Calculated properties

With rVV10, we obtain for rhombohedral MgSrAsI (space group R$\bar{3}$m) a lowest zone-center optical phonon frequency (negative if imaginary) of 36.20 cm-1.
With DFT-PBEsol, we obtain for trigonal NiNa$_{2}$O$_{2}$ (space group P$\bar{3}$m1) a bulk modulus B$_{0}$ of 40 GPa.
Calculations on B11 TiAg (space group P4/nmm) with BEEF-vdW yield a V/N of 17.8 Å^3/atom. In experiments on TiAg (P4/mmm), the volume is 17.17 Å³/atom (diffraction).
With DFT-r2SCAN, we obtain for tetragonal AlLaLi$_{2}$O$_{4}$ (space group I$\bar{4}$2m) a directionally averaged lattice thermal conductivity κ$_{L}$ at room temperature of 5.278 W/m·K, a basal-plane (⊥ c) lattice thermal conductivity at room temperature of 5.800 W/m·K, a lattice thermal conductivity in the c direction at room temperature of 4.233 W/m·K and a mean phonon thermal conductivity κ$_{ph}$ at room temperature, excluding phonon-isotope scattering of 5.295 W/m·K.
Calculations on cubic PtZnAs (space group F$\bar{4}$3m) (in the MgPtAs lattice) with N12 yield a lowest zone-center optical phonon frequency (negative if imaginary) of 114.4 cm-1.
Calculations on tetragonal InZn$_{2}$LaMg (space group I$\bar{4}$m2) with DFT-PBEsol yield a lowest zone-center optical phonon frequency (negative if imaginary) of 88.71 cm-1, a basal-plane resistivity due to electron-phonon scattering at room temperature of 25.99 μΩ cm, a phonon-limited resistivity along the c axis at room temperature of 25.49 μΩ cm, a λ$_{ep}$ of 0.397 and an electronic mean free path ℓ at room temperature of 6.727 nm.
Calculations on hexagonal Ni$_{2}$HfGe (space group P6$_{3}$/mmc) with DFT-PBEsol (remark: without LO-TO splitting) yield a top zone-centre optical mode of 263 cm-1.
With DFT-HSE06, we obtain for rhombohedral Al$_{6}$GaAs$_{7}$ (space group R3m) an effective mass of electrons of 0.32 m_0.
With DD-r2SCANH, we obtain for tetragonal SnMgCs$_{2}$Te$_{4}$ (space group I$\bar{4}$2m) a calculated energy band gap of 2.43 eV.
With DFT-r2SCAN, we obtain for orthorhombic ordered LaSe$_{1.5}$S$_{0.5}$ (space group Imm2) an avg. NN distance (S) of 2.251 Å.
With DFT-PBEsol, we obtain for tetragonal GaZn$_{2}$La$_{3}$ (space group P4/mmm) (+1.5% (100) biaxial strain, out-of-plane dimension fixed) a lowest zone-center optical phonon frequency (negative if imaginary) of 58.28 cm-1.
Calculations on tetragonal ordered Mg$_{0.5}$Cd$_{0.5}$SiP$_{2}$ (space group I$\bar{4}$) (+1.2% equibiaxial strain in (001)) with DFT-HSE06 (remark: without LO-TO splitting) yield a top zone-centre optical mode of 489 cm-1.
With DD-r2SCANH, we obtain for TlAuI2 (space group C2/m) (-1% uniaxial strain along [001]) a calculated smallest valence-to-conduction band gap at the same k-point of 3.586 eV.
Calculations on BaCuBSe3 (space group C2/m) (at 6 GPa) with r2SCAN+D3(BJ)-ATM yield a calculated smallest valence-to-conduction band gap at the same k-point of 0.727 eV.
With PBEsol on HSE06 bands with spin–orbit coupling, we obtain for AlNH2 (space group P3m1) a μ$_{n}$ (directional avg., T = 300 K) of 34.21 cm² V⁻¹ s⁻¹, an electron mobility in the ab plane at room temperature of 46.60 cm² V⁻¹ s⁻¹, a mobility of electrons parallel to the c axis at room temperature of 9.425 cm² V⁻¹ s⁻¹, a hole mobility at room temperature averaged over x, y and z of 25.28 cm² V⁻¹ s⁻¹, a hole mobility within the (001) plane at room temperature of 25.75 cm² V⁻¹ s⁻¹ and a mobility of holes in the c direction at room temperature of 24.35 cm² V⁻¹ s⁻¹.
Calculations on Ca3PBr3 (space group Pm-3m) (-1% uniaxial strain along [001]) with DFT-PBEsol yield a lowest zone-center optical phonon frequency (negative if imaginary) of 35.09 cm-1, an average ε$_{∞}$ of 5.221 and an isotropically averaged refractive index n(λ → ∞) of 2.285.